DFT results

With SevenNet-0 (machine-learned potential), we obtain for Pt3NiSi4 (space group Pm) a bulk modulus of 163 GPa.
Calculations on InScB2S6 (space group R-3) with revTPSS yield a hole mass (harmonic mean over directions) of 0.640 m_e.
Calculations on copper(II) fluoride (CuF2) (space group P42/mnm) (biaxially strained by +2.4% in the (001) plane) with r2SCAN+D3(BJ)-ATM yield a density of states within about 0.2 eV of the Fermi level of 0.207 states/eV per atom, a spin polarisation near the Fermi level of -100 % and a largest spin moment on one atom of 0.780 μB. In experiments on unstrained CuF2 (monoclinic distorted rutile, P21/c), the ordered moment is 0.75 μB (for Cu, neutron powder diffraction).
With rVV10, we obtain for MoSn4S10 (space group P-3m1) a lattice constant a of 3.662 Å, a lattice constant c of 29.13 Å, a density of 4.377 g/cm³ and a mean distance to the nearest neighbour of 2.585 Å.
With GW (G0W0 from PBE), we obtain for GaBN2 (space group Pmm2) (under 1.5 GPa pressure) a calculated smallest direct gap of 3.791 eV.
Calculations on Li2SbAsO6 (space group R3) with DFT (PBEsol) yield a volume of 10.5 Å³/atom.
Calculations on GaAl7As4Sb4 (space group Cm) with PET-MAD-S 1.6 (machine-learned potential) yield a volume of 26.1 Å³/atom.
With DFT (PBE), we obtain for Cd2SSe (space group P3m1) (biaxially strained by -2.4% in the (0001) plane) (remark: doubtful) a mean electronic relative permittivity of 7.172 and a long-wavelength refractive index (mean over directions) of 2.678. Experimentally, Cd2SSe (alloy, P63mc) has a refractive index of 2.35 (film, transmission).
Calculations on In2GaSb2Bi (space group Imm2) with DFT (PBEsol) yield a lattice constant a of 4.569 Å, a lattice constant b of 4.592 Å, a lattice constant c of 19.25 Å, a density of 6.181 g/cm³, a mean distance to the nearest neighbour of 2.767 Å and a shortest distance from Ga to its first shell of neighbours of 2.702 Å.
Calculations on LiScS2 (space group R-3m) with DFT (PBE) yield a volume of 18.1 Å³/atom.
With DFT-LDA, we obtain for SbVBr8 (space group P2) (-1.5% biaxial strain in the (010) plane) a volume of 27.9 Å³/atom.
With PET-OMat-S (machine-learned potential), we obtain for ZrTi2N3 (space group P-3m1) (33% unlike-species pairs, P3m1 ordering) an energy relative to the P-3m1 order with 33% unlike pairs of 0.000 meV/atom.